Simulation summary

vdW-DF-cx gives Ca3YNP2 (Immm, orthorhombic) (uniaxial [001] strain of -1.5%) a calculated band gap of 0.52 eV.

PBEsol predicts that LaAgInGa2 (Imm2) (on the lattice of LaCuInGa2) has an electronic DOS in a window of about ±0.2 eV centered on the Fermi energy of 0.275 states/eV per atom.

PET-MAD-S 1.6+D3(BJ) (machine-learned potential) gives NaCd2InS4 (I-42m) a c44 of 18.52 GPa, a Poisson's ratio (Voigt–Reuss–Hill average) of 0.397, a polycrystalline longitudinal sound velocity of 4.040 km s⁻¹, a transverse sound velocity vt of the polycrystalline aggregate of 1.667 km s⁻¹ and a ΘD (elastic) of 190.9 K.

PBEsol gives CdTiPt6 (P4/mmm) a formation energy per atom of -0.59 eV atom⁻¹.

In the lab, ZrN (Fm-3m) shows a band gap of 0 eV (NaCl type, a metal, no gap). AM05 predicts that B1 ZrN has a calculated band gap of 0.00 eV.

BLYP predicts that KPdF6 (R-3m, rhombohedral) has an electronic DOS in a window of about ±0.2 eV centered on the Fermi energy of 1.112 states/eV per atom.

PBEsol predicts that TaAg2Al2Ge (I4/mmm, tetragonal) (remark: without LO-TO splitting) has a maximum zone-center phonon frequency (no LO-TO splitting) of 285 cm^-1.

EAM (force field) gives Pd3Cu3Au2 (Cmmm, orthorhombic) (-1% (001) biaxial strain) a cell volume per atom of 14.2 Å^3/atom.

PBEsol gives W3Ru3AgAl (Pmm2) a formation energy per atom of 0.26 eV atom⁻¹.

HSE06+D3 predicts that TiSn2PtSe8 (P2/m, monoclinic) has an average distance from the Ti site to its 6 nearest neighbors of 2.589 Å.

MS1 predicts that In2AsSb (F-43m, cubic) (remark: doubtful: it includes the strain energy of another functional's geometry) has an energy relative to the ordered R3m structure of 0.109 meV atom⁻¹.

LDA (VWN) predicts that Xe (Im-3m) (remark: doubtful) has a mh* (harmonic average over directions) of 1.962 m_e.

r2SCAN+D3(BJ) predicts that CClF3 (Cmc21, orthorhombic) (pressurized to 4 GPa) has a wavenumber of the lowest-lying optical phonon at the Brillouin zone centre (negative if imaginary) of 55.69 cm^-1.

HSE06 predicts that Cs2Sr2PAs (P4mm) (-2.25% biaxial strain in the (001) plane) has a cell volume per atom of 39.3 Å^3/atom.

TPSS predicts that Ba2CuH6 (I4/mmm, tetragonal) (remark: doubtful: it includes the strain energy of another functional's geometry) has a formation energy per atom of -0.33 eV atom⁻¹.

r2SCAN+D3(BJ) predicts that SnPt2SSe5 (P3m1, trigonal) (+3% equibiaxial strain in (0001), other strain components zero) has an avg. NN distance rNN of 2.582 Å, a shortest center-to-vertex distance in the Sn coordination polyhedron of 2.634 Å and a longest center-to-vertex distance in the Sn coordination polyhedron of 2.718 Å.

WC gives Nb2MoO8 (Cmm2, orthorhombic) (uniaxial [010] strain of -1.2%) an E_strain of 1.886 meV atom⁻¹ and a uniaxial stress (tension positive) of -3.738 GPa.

MEAM (force field) predicts that Fe5Al3 (Im-3m) (-1% biaxial strain in the (001) plane) has a cell volume per atom of 12.3 Å^3/atom.

r2SCAN+D3(BJ) gives C7H5NS5 (P-1, triclinic) (remark: doubtful: the cells may differ in a second way, such as a distortion that only some of them made, so their differences needn't come from the stated change) a mh* (harmonic average over directions) of 1.720 m_e.

As measured, PdCu (Pm-3m) has a band gap of 0 eV (metallic, no gap). rSCAN predicts that PdCu (R-3m) has a calculated band gap of 0.00 eV.

HSE06+D3 gives C16H4F6P2Se2 (P-1, triclinic) a calculated smallest direct gap of 2.273 eV.

AM05 predicts that Ti8SiC3 (R-3m, rhombohedral) (remark: doubtful: it includes the strain energy of another functional's geometry) has a formation energy per atom of -0.45 eV atom⁻¹.

PBEsol gives RuAlO4 (P21/c, monoclinic) a total magnetic moment per atom of 0.11 μB/atom.

SevenNet-0 (machine-learned potential) gives MgRhCo2C (P4/mmm) (+1.5% biaxial strain in the (001) plane) a cell volume per atom of 12.0 Å^3/atom.